SevenNet-l3i5 (machine-learned potential) run on Al₈Co₆CuPt (No. 47) finished: modulus of rigidity (Hill average) = 60.43 GPa, VRH-averaged elastic modulus E = 162.9 GPa
EAM (force field) run on Fe₉PdPt₂ (No. 123) finished: modulus of rigidity (Hill average) = 32.97 GPa, VRH-averaged elastic modulus E = 92.17 GPa, elastic stiffness constant C11 = 177.2 GPa, elastic stiffness constant C12 = 136.6 GPa, elastic stiffness constant C13 = 148.2 GPa, elastic stiffness constant C33 = 148.2 GPa
EAM (force field) run on AgCo₂Ni (No. 99) finished: modulus of rigidity (Hill average) = 46.34 GPa, VRH-averaged elastic modulus E = 125.0 GPa, elastic stiffness constant C11 = 209.4 GPa, elastic stiffness constant C12 = 77.65 GPa, elastic stiffness constant C13 = 125.5 GPa, elastic stiffness constant C33 = 163.2 GPa
MACE-MPA-0 (machine-learned potential) run on Ru2Au2CdGe (P-6m2) finished: modulus of rigidity (Hill average) = 32.47 GPa, VRH-averaged elastic modulus E = 91.07 GPa, elastic stiffness constant C11 = 221.4 GPa, elastic stiffness constant C12 = 147.7 GPa, elastic stiffness constant C13 = 97.61 GPa, elastic stiffness constant C33 = 274.9 GPa
PET-OMAD-S (machine-learned potential) run on MoP₃TaV (No. 174) finished: modulus of rigidity (Hill average) = 121.4 GPa, VRH-averaged elastic modulus E = 302.3 GPa, elastic stiffness constant C11 = 282.1 GPa, elastic stiffness constant C12 = 112.3 GPa, elastic stiffness constant C13 = 155.4 GPa, elastic stiffness constant C33 = 417.7 GPa
PET-OMAD-S (machine-learned potential) run on Al₄GaN₆Sc (No. 156) finished: modulus of rigidity (Hill average) = 87.12 GPa, VRH-averaged elastic modulus E = 225.4 GPa, elastic stiffness constant C11 = 320.0 GPa, elastic stiffness constant C12 = 126.3 GPa, elastic stiffness constant C13 = 108.2 GPa, elastic stiffness constant C33 = 312.4 GPa
DFT (PBEsol) run on AlIn₃N₄ (No. 156) finished: modulus of rigidity (Hill average) = 61.47 GPa, VRH-averaged elastic modulus E = 162.1 GPa, elastic stiffness constant C11 = 230.8 GPa, elastic stiffness constant C12 = 107.6 GPa, elastic stiffness constant C13 = 96.94 GPa
PET-MAD-S 1.6 (machine-learned potential) run on C₂N₃Ti₄W (No. 160) finished: modulus of rigidity (Hill average) = 144.5 GPa, VRH-averaged elastic modulus E = 365.7 GPa, elastic stiffness constant C11 = 437.9 GPa, elastic stiffness constant C12 = 148.9 GPa, elastic stiffness constant C13 = 183.9 GPa, elastic stiffness constant C33 = 428.3 GPa
PET-MAD-S 1.6 (machine-learned potential) run on HfN₄TiZr₂ (No. 25) finished: modulus of rigidity (Hill average) = 170.4 GPa, VRH-averaged elastic modulus E = 412.7 GPa, Hill-averaged Poisson ratio = 0.211, speed of sound (longitudinal, polycrystalline) = 7.381 km/s, polycrystalline shear wave velocity = 4.469 km/s, Debye temperature (elastic) = 655.2 K
PET-OMAD-S (machine-learned potential) run on C₃Ge₃Nb₂Si₄ (No. 156) finished: modulus of rigidity (Hill average) = 37.78 GPa, VRH-averaged elastic modulus E = 102.1 GPa, elastic stiffness constant C11 = 173.6 GPa, elastic stiffness constant C12 = 111.4 GPa, elastic stiffness constant C13 = 60.73 GPa, elastic stiffness constant C33 = 213.6 GPa
PET-OMAD-S (machine-learned potential) run on CdHgS₂ (No. 186) finished: modulus of rigidity (Hill average) = 15.28 GPa, VRH-averaged elastic modulus E = 42.23 GPa, elastic stiffness constant C11 = 82.17 GPa, elastic stiffness constant C12 = 53.66 GPa, elastic stiffness constant C13 = 42.77 GPa, elastic stiffness constant C33 = 93.18 GPa
SevenNet-0 (machine-learned potential) run on FeRhPdNi (Pmmm) (remark: doubtful: it relaxed to a cell whose proportions differ from the given one's by over 8%) finished: modulus of rigidity (Hill average) = 57.74 GPa, VRH-averaged elastic modulus E = 155.0 GPa, Hill-averaged Poisson ratio = 0.342, speed of sound (longitudinal, polycrystalline) = 4.888 km/s, polycrystalline shear wave velocity = 2.393 km/s, Debye temperature (elastic) = 337.5 K
EAM (force field) run on Cu₅NiTi₄ (No. 123) finished: modulus of rigidity (Hill average) = 33.32 GPa, VRH-averaged elastic modulus E = 91.13 GPa, elastic stiffness constant C11 = 123.2 GPa, elastic stiffness constant C12 = 114.2 GPa, elastic stiffness constant C13 = 107.9 GPa, elastic stiffness constant C33 = 125.0 GPa
DFT (PBE) run on MgN₂Si (No. 156) finished: modulus of rigidity (Hill average) = 82.14 GPa, VRH-averaged elastic modulus E = 208.3 GPa, elastic stiffness constant C11 = 285.2 GPa, elastic stiffness constant C12 = 103.7 GPa, elastic stiffness constant C13 = 64.44 GPa [measured: MgN2Si (Pna21): shear modulus 113 GPa (powder), Young's modulus 281 GPa (powder)]
PET-OMat-S (machine-learned potential) run on Cu₂NbZr (No. 51) finished: modulus of rigidity (Hill average) = 25.82 GPa, VRH-averaged elastic modulus E = 72.71 GPa
GFN1-xTB (tight binding) run on As₂In₃P (No. 119) finished: modulus of rigidity (Hill average) = 16.87 GPa, VRH-averaged elastic modulus E = 46.09 GPa, elastic stiffness constant C11 = 84.07 GPa, elastic stiffness constant C12 = 37.89 GPa, elastic stiffness constant C13 = 49.69 GPa, elastic stiffness constant C33 = 73.05 GPa
PET-OMAD-S (machine-learned potential) run on Ge₃MoSi₅W₃ (No. 99) finished: modulus of rigidity (Hill average) = 153.1 GPa, VRH-averaged elastic modulus E = 365.6 GPa, elastic stiffness constant C11 = 364.2 GPa, elastic stiffness constant C12 = 118.7 GPa, elastic stiffness constant C13 = 95.37 GPa, elastic stiffness constant C33 = 450.2 GPa
PET-MAD-S 1.6 (machine-learned potential) run on N₅Nb₃Ti₂ (No. 12) finished: modulus of rigidity (Hill average) = 128.0 GPa, VRH-averaged elastic modulus E = 332.1 GPa, Hill-averaged Poisson ratio = 0.297, speed of sound (longitudinal, polycrystalline) = 7.853 km/s, polycrystalline shear wave velocity = 4.216 km/s, Debye temperature (elastic) = 645.2 K
DFT (r2SCAN) run on fluorite CdF2 (Fm-3m) finished: modulus of rigidity (Hill average) = 35.12 GPa, VRH-averaged elastic modulus E = 95.61 GPa, elastic stiffness constant C11 = 190.6 GPa, elastic stiffness constant C12 = 76.66 GPa, elastic stiffness constant C44 = 25.13 GPa [measured: shear modulus 33 GPa, C11 184 GPa (fluorite, single crystal, 295 K), C12 66.2 GPa (fluorite, single crystal, 295 K), C44 22 GPa (fluorite, single crystal, 295 K)]
MACE-MPA-0 (machine-learned potential) run on AlGaO₆Sc₂ (No. 146) finished: modulus of rigidity (Hill average) = 84.43 GPa, VRH-averaged elastic modulus E = 220.1 GPa, elastic stiffness constant C11 = 322.0 GPa, elastic stiffness constant C12 = 149.7 GPa, elastic stiffness constant C13 = 110.4 GPa, elastic stiffness constant C33 = 300.7 GPa
DFT (r2SCAN) run on zinc-blende GeSi (No. 216) finished: modulus of rigidity (Hill average) = 64.31 GPa, VRH-averaged elastic modulus E = 154.0 GPa, E − E(Imm2) = 6.25 meV atom⁻¹, Hill-averaged Poisson ratio = 0.198, empirically predicted hardness H_V = 9.710 GPa
MACE-MPA-0+D3(BJ) (machine-learned potential) run on LaO₇ScSi₂ (No. 5) finished: modulus of rigidity (Hill average) = 58.78 GPa, VRH-averaged elastic modulus E = 154.1 GPa, Hill-averaged Poisson ratio = 0.311, speed of sound (longitudinal, polycrystalline) = 7.186 km/s, polycrystalline shear wave velocity = 3.764 km/s, Debye temperature (elastic) = 535.7 K
SevenNet-0 (machine-learned potential) run on TaNbN2 (P3m1) finished: modulus of rigidity (Hill average) = 48.25 GPa, VRH-averaged elastic modulus E = 134.4 GPa, elastic stiffness constant C11 = 262.2 GPa, elastic stiffness constant C12 = 155.9 GPa, elastic stiffness constant C13 = 163.0 GPa, elastic stiffness constant C33 = 456.7 GPa
PET-OMat-S (machine-learned potential) run on CuCo6Ni5 (P3m1) finished: modulus of rigidity (Hill average) = 87.71 GPa, VRH-averaged elastic modulus E = 224.7 GPa, elastic stiffness constant C11 = 305.0 GPa, elastic stiffness constant C12 = 118.5 GPa, elastic stiffness constant C13 = 87.73 GPa, elastic stiffness constant C33 = 338.4 GPa
SevenNet-0 (machine-learned potential) run on AlCuO₂ (No. 156) finished: modulus of rigidity (Hill average) = 25.04 GPa, VRH-averaged elastic modulus E = 70.14 GPa, elastic stiffness constant C11 = 184.0 GPa, elastic stiffness constant C12 = 107.0 GPa, elastic stiffness constant C13 = 86.11 GPa, elastic stiffness constant C33 = 144.8 GPa
DFT (PBEsol) run on AlN₄Y₃ (No. 156) finished: modulus of rigidity (Hill average) = 31.93 GPa, VRH-averaged elastic modulus E = 87.97 GPa, elastic stiffness constant C11 = 177.1 GPa, elastic stiffness constant C12 = 122.0 GPa, elastic stiffness constant C13 = 112.6 GPa
PET-MAD-S 1.6 (machine-learned potential) run on Hg₆S₂Se₃Te (No. 156) finished: modulus of rigidity (Hill average) = 13.54 GPa, VRH-averaged elastic modulus E = 37.03 GPa, elastic stiffness constant C11 = 64.88 GPa, elastic stiffness constant C12 = 39.33 GPa, elastic stiffness constant C13 = 32.96 GPa, elastic stiffness constant C33 = 80.08 GPa
MACE-MPA-0 (machine-learned potential) run on Ce3InO (Pm-3m) finished: modulus of rigidity (Hill average) = 35.77 GPa, VRH-averaged elastic modulus E = 91.92 GPa, elastic stiffness constant C11 = 126.6 GPa, elastic stiffness constant C12 = 43.47 GPa, elastic stiffness constant C44 = 32.35 GPa, Hill-averaged Poisson ratio = 0.285
SevenNet-l3i5 (machine-learned potential) run on rhombohedral AlLaO₃ (No. 167) (remark: doubtful: the cell is unstable against strain in DFT) finished: modulus of rigidity (Hill average) = 91.26 GPa, VRH-averaged elastic modulus E = 234.6 GPa, elastic stiffness constant C11 = 314.2 GPa, elastic stiffness constant C12 = 139.8 GPa, elastic stiffness constant C13 = 91.93 GPa, elastic stiffness constant C33 = 365.7 GPa [measured: C11 337 GPa (Brillouin scattering and ultrasound), C12 151 GPa (Brillouin scattering and ultrasound), C13 93 GPa (Brillouin scattering and ultrasound), C33 411 GPa (Brillouin scattering and ultrasound)]
DFT (PBE) run on CuAu-type GaInP₂ finished: modulus of rigidity (Hill average) = 39.15 GPa, VRH-averaged elastic modulus E = 98.24 GPa, elastic stiffness constant C11 = 125.6 GPa, elastic stiffness constant C12 = 24.40 GPa, elastic stiffness constant C13 = 49.04 GPa
MACE-MPA-0 (machine-learned potential) run on BeS₅TeZn₅ (No. 156) finished: modulus of rigidity (Hill average) = 31.10 GPa, VRH-averaged elastic modulus E = 80.81 GPa, elastic stiffness constant C11 = 113.4 GPa, elastic stiffness constant C12 = 51.71 GPa, elastic stiffness constant C13 = 36.40 GPa, elastic stiffness constant C33 = 127.3 GPa
SevenNet-0 (machine-learned potential) run on Ca6SnPbO2 (Fm-3m) finished: modulus of rigidity (Hill average) = 28.03 GPa, VRH-averaged elastic modulus E = 70.65 GPa, elastic stiffness constant C11 = 77.71 GPa, elastic stiffness constant C12 = 34.90 GPa, elastic stiffness constant C44 = 33.56 GPa, Hill-averaged Poisson ratio = 0.261